Within DFT-r2SCAN, SnPdAu in F-43m, no. 216 is found to have a V/N of 20.9 Å^3/atom. Within vdW-DF2, Cs3SO4Cl in P-43m, no. 215 is found to have a V/N of 27.7 Å^3/atom. Within DFT-PBEsol, AgLaMg4 in P4/mmm, no. 123 is found to have a min. optical phonon freq. at Γ (imag. as negative) of 63.81 cm-1. Al5Ni4Ru in P4/mmm, no. 123 was studied in DFT-PBEsol, where its mean density of states in a window of roughly ±0.2 eV centred on EF equals 0.459 states/eV per atom, its shear modulus (VRH average) equals 92.49 GPa, its Hill Young's modulus EH equals 236.8 GPa, its C11 equals 256.8 GPa, its C12 equals 139.6 GPa and its C13 equals 141.0 GPa. Within PET-MAD-S 1.6 (machine-learned potential), CdLa2Ba in P4mm, no. 99 is found to have a min. optical phonon freq. at Γ (imag. as negative) of 53.96 cm-1. BaAg2Si2 in I4/mmm was studied in DFT-r2SCAN, where its mean density of states in a window of roughly ±0.2 eV centred on EF equals 0.354 states/eV per atom, its shear modulus (VRH average) equals 40.15 GPa, its Hill Young's modulus EH equals 101.2 GPa, its C11 equals 114.4 GPa, its C12 equals 39.25 GPa and its C13 equals 52.60 GPa. Within r²SCAN+D4, MgP4 in P21/c is found to have a V/N of 19.4 Å^3/atom. As measured, MgP4 (P21/c) has a volume of 19.46 Å³/atom (diffraction). Ag2Te3Mo3O16 in C2 was studied in DFT-r2SCAN, where its lattice parameter along the a axis equals 10.34 Å, its cell length b equals 11.29 Å, its c-axis length equals 7.427 Å, its crystal density equals 5.539 g/cm^3, its average nearest-neighbor distance equals 1.870 Å and its angle between the a and c axes of the conventional cell equals 127.8 °. When it is measured, b = 11.296 Å (293 K, X-ray diffraction, on the paper's own axes). Within DFT-r2SCAN, SnNbZr in I4/mmm, no. 139 is found to have a V/N of 21.3 Å^3/atom. Within r²SCAN+SOC, HfInSb in P4/nmm, no. 129 is found to have a heat of formation of -0.29 eV per atom. Within mBEEF, PtNiCa2N in P4/mmm, no. 123 is found to have a V/N of 17.8 Å^3/atom. Within DFT-r2SCAN, GaRbBrCl2 in P1, no. 1 is found to have a heat of formation of -1.66 eV per atom. Within DFT-PBEsol, Sn2Ba in P-3m1, no. 164 is found to have a V/N of 34.3 Å^3/atom. When Sn2Ba (P-3m1) is measured, the volume is 34.65 Å³/atom (293 K, diffraction). Within DFT-HSE06, CdMgSeS in Pmm2, no. 25 ((001) in-plane biaxial strain of -0.75%) (remark: without LO-TO splitting) is found to have a maximum zone-center phonon frequency (no LO-TO splitting) of 278 cm-1. Within BEEF-vdW, AlHgTeI in P3m1, no. 156 is found to have a min. optical phonon freq. at Γ (imag. as negative) of 10.03 cm-1. AgYS2 in C2, no. 5 was studied in PET-OMAD-S (machine-learned potential), where its V/N equals 21.2 Å^3/atom. Within GFN1-xTB (tight binding), TiO in P-62m (-2.4% biaxial strain in the (10-10) plane) is found to have a V/N of 9.8 Å^3/atom. Experimentally, unstrained TiO (Fm-3m) has a volume of 9.11 Å³/atom (diffraction). Sn2PbMgTe4 in P2/m, no. 10 was studied in DFT-PBEsol, where its heat of formation equals -0.42 eV per atom. Within DD-r²SCANH, NaSr2InI2Br4 in P1 (at 1 GPa) is found to have a calculated min. direct gap of 5.155 eV. Within vdW-DF-cx, AlRbSiO4 in I-4, no. 82 is found to have an electron effective mass of 0.49 m0. Within DFT-HSE06, Al2Pd in Fm-3m, no. 225 (strained +4.5% in shear between [110] and [001]) (remark: without LO-TO splitting) is found to have a maximum zone-center phonon frequency (no LO-TO splitting) of 281 cm-1. Au4SnSiBi4 in Pm, no. 6 was studied in PBEsol+D3, where its mean density of states in a window of roughly ±0.4 eV centred on EF equals 0.443 states/eV per atom. Ag3Pt in Pm-3m, no. 221 (under 4 GPa pressure) was studied in EAM (force field) (remark: without LO-TO splitting), where its maximum zone-center phonon frequency (no LO-TO splitting) equals 203 cm-1. Within DFT-r2SCAN, Mg2CoSn in P63/mmc (-1% uniaxial strain along [11-20]) is found to have an average strain perpendicular to the loading direction of 0.318 %.